| compound | symmetry | case | theory | ionization energy [eV] | measured |
|---|---|---|---|---|---|
| rock-salt BaSe | - | (001) surface, 9.9 Å thick | WC | 4.3 | BaSe (cubic, Fm-3m): ionisation energy = 4.7 eV (298 K, photoelectric threshold) |
| tungstenite (S2W) | P63/mmc, no. 194 | two-dimensional (2D) nanosheet, 3-layer-thick film | LDA | 5.3 | S2W (R3m): ionisation energy = 5.74 eV (film, 1 layer) |
| α-CdSO4 | Pmn21 | (100) surface, 9.9 Å film | PBE | 7.6 | - |
| AsGa2N | - | (11-20) surface slab, film thickness ~7 Å, plane indexed on the ordered lattice | r2SCAN+rVV10 | 5.2 | - |